In experiments on Fe3RhN (Pm-3m), the net moment is 1.66 μB/atom (from the saturation magnetisation). At the LDA level, antiperovskite Fe3RhN shows a magnetization M of 1.61 Bohr magnetons per atom.

At the r2SCAN+rVV10 level, GaAlNAs [R3m] (remark: doubtful) shows a mean Fermi velocity ⟨vF⟩ of 8.989 10⁵ m/s.

As measured, unstrained Tl2Ba2CuO6 (Cmce) has a volume of 15.87 Å³/atom (diffraction). At the PBE level, Tl2Ba2CuO6 [I4/mmm] (+3% biaxial strain in the (100) plane) shows an average volume per atom of 17.1 A^3/atom.

At the SevenNet-0 (machine-learned potential) level, AgEuHfWO6 [F-43m] shows an average volume per atom of 13.4 A^3/atom.